Computed values

crystal, space group, case, method, remark, result, experiment
ScGaN2, P3m1, +3% biaxial strain in the (11-20) plane, DFT-PBEsol, -, calculated band gap 1.76 eV, -
W2MoReTe8, Pm, -, PBE+D3(BJ), -, shortest distance from Re to its first shell of neighbours 2.676 Å; longest distance from Re to its first shell of neighbours 2.892 Å, -
ordered Ge0.5Si0.5O2, P2_1/c, -, PET-MAD-S 1.6+D3(BJ) (machine-learned potential), -, volume 8.5 Å³/atom, -
NbP, I41md, "-2.4% biaxial strain in the (100) plane, other dimensions held", DFT (LDA), -, "energy relative to the unstrained cell 27.17 meV/atom; mean in-plane stress, positive in tension -12.43 GPa", -
InB5N6, P-62m, -, r2SCAN+D3(BJ), -, density 3.516 g/cm³; mean distance to the nearest neighbour 1.514 Å; lattice constant a 4.638 Å; lattice constant c 6.413 Å; mean distance from the In site to its 3 nearest neighbours 1.934 Å, -
LaPb2TaO6, C2/m, +2.4% biaxial strain in the (001) plane, DFT-r2SCAN, doubtful, energy relative to the unstrained cell 7.284 meV/atom, -
ordered W0.5Mo0.5SSe, P-6m2, "+3% biaxial strain in the (0001) plane, other dimensions held", GFN1-xTB (tight binding), doubtful: it relaxed to a cell whose proportions differ from the given one's by over 8%, calculated smallest direct gap 0.267 eV, "W0.5Mo0.5SSe (alloy, P63/mmc): optical gap = 1.74 eV (nanostructure, UV-Vis absorbance)"
NiCuIn, P3m1, -, SevenNet-0 (machine-learned potential), -, energy of formation -0.04 eV/atom, -
wurtzite zinc monoselenide, -, -, DFT (LDA), -, energy of formation -0.56 eV/atom, ZnSe (F-43m): formation enthalpy = -163 kJ/mol
FeSi-type ruthenium monosilicide, P2_13, -, DFT (LDA), -, Poisson's ratio (Hill average) 0.298; longitudinal speed of sound in a polycrystal 6.808 km/s; transverse speed of sound in a polycrystal 3.650 km/s; elastic Debye temperature 519.0 K, -
ordered In0.25Ga0.75S, P3m1, -, PET-MAD-S 1.6+D3(BJ) (machine-learned potential), -, bulk modulus 38 GPa, -
HfZrO4, P21/c, -, SevenNet-l3i5+D3(BJ) (machine-learned potential), -, energy of formation -3.46 eV/atom, -